Calculated properties

Within r2SCAN+U, quadruple perovskite YCu3Mn4O12 is found to have a mean atomic volume of 9.6 Å³ per atom. Measurements on YCu3Mn4O12 (Im-3) find a volume of 9.54 Å³/atom (diffraction). Within r2SCAN+rVV10, PdRhTe6 [No. 148] is found to have a mean atomic volume of 25.1 Å³ per atom. Within r2SCAN, Fe2MnGa [No. 139] is found to have a mean atomic volume of 12.8 Å³ per atom. SrPoO3·H2O [P21/c] was studied in r2SCAN+rVV10, where its mean atomic volume equals 13.4 Å³ per atom. Within r2SCAN+rVV10, Sr2AgZrSe5 [No. 36] is found to have a mean atomic volume of 25.6 Å³ per atom. Within r2SCAN, CsScH2As2O8 [P-1] is found to have a mean atomic volume of 14.2 Å³ per atom. Experimentally, CsScH2As2O8 (P21/c) has a volume of 13.90 Å³/atom (293 K, diffraction). PbMnH2Cl8 [C2/m] was studied in r2SCAN+U+rVV10, where its mean atomic volume equals 23.0 Å³ per atom. Within r2SCAN+U, SrCr2F6 [C2/m] is found to have a mean atomic volume of 15.4 Å³ per atom. Ca3Zn2Ga4 [C2/m] was studied in r2SCAN, where its mean atomic volume equals 21.5 Å³ per atom. Within r2SCAN, indium orthotantalate [No. 60] is found to have a mean atomic volume of 11.9 Å³ per atom. Measurements on InTaO4 (P2/c) find a volume of 11.98 Å³/atom (diffraction). Within r2SCAN, SmAsS [No. 62] is found to have a mean atomic volume of 21.9 Å³ per atom. In the lab, SmAsS (Pnma) shows a volume of 21.47 Å³/atom (diffraction). ScTa2S4 [No. 44] was studied in r2SCAN, where its mean atomic volume equals 18.4 Å³ per atom. Within r2SCAN, aluminum(III) oxide [No. 1] is found to have a mean atomic volume of 9.7 Å³ per atom. Experiment gives Al2O3 (R-3c) a volume of 8.50 Å³/atom (diffraction). Within r2SCAN+rVV10, Ta2NbSe6 [No. 12] is found to have a mean atomic volume of 22.7 Å³ per atom. Within r2SCAN, CsTl2ScF6 [No. 14] is found to have a mean atomic volume of 20.4 Å³ per atom. MgAu10 [No. 12] was studied in r2SCAN, where its mean atomic volume equals 17.4 Å³ per atom. Y8CTe3Se3 [R-3m] was studied in r2SCAN+rVV10, where its mean atomic volume equals 26.9 Å³ per atom. Within r2SCAN+rVV10, La7CoBr12 [No. 148] is found to have a mean atomic volume of 34.2 Å³ per atom. Within r2SCAN+U, RbK4Pu3O12 [No. 87] is found to have a mean atomic volume of 16.5 Å³ per atom. Within r2SCAN, KMg3(CO3)4 [No. 155] is found to have a mean atomic volume of 10.7 Å³ per atom. Within r2SCAN, HfZr3Fe4 [P4/mmm] is found to have a mean atomic volume of 15.9 Å³ per atom. V4GaC2P [No. 187] was studied in r2SCAN, where its mean atomic volume equals 11.4 Å³ per atom. Within r2SCAN, Eu3SbO6 [R-3] is found to have a mean atomic volume of 15.7 Å³ per atom. Cs8I4Cl3F [No. 166] was studied in r2SCAN+rVV10, where its mean atomic volume equals 45.9 Å³ per atom. CsGdTeSe [No. 186] was studied in r2SCAN+rVV10, where its mean atomic volume equals 35.8 Å³ per atom. Within r2SCAN+rVV10, CaAlC [No. 166] is found to have a mean atomic volume of 16.7 Å³ per atom. TiNbSi2P2 [P4mm] was studied in r2SCAN, where its mean atomic volume equals 14.9 Å³ per atom. Within r2SCAN+rVV10, C10H14O5 [No. 2] is found to have a mean atomic volume of 8.5 Å³ per atom. Cu2TeBr [P4mm] was studied in r2SCAN+rVV10, where its mean atomic volume equals 22.9 Å³ per atom. Within r2SCAN+U+rVV10, Cs3Tl3CrBr8 [No. 12] is found to have a mean atomic volume of 41.5 Å³ per atom. LaAcPa2O8 [I-4m2] was studied in r2SCAN, where its mean atomic volume equals 14.4 Å³ per atom. Within r2SCAN, ordered ZrNi2In0.5Al0.5 [No. 164] is found to have a mean atomic volume of 15.2 Å³ per atom.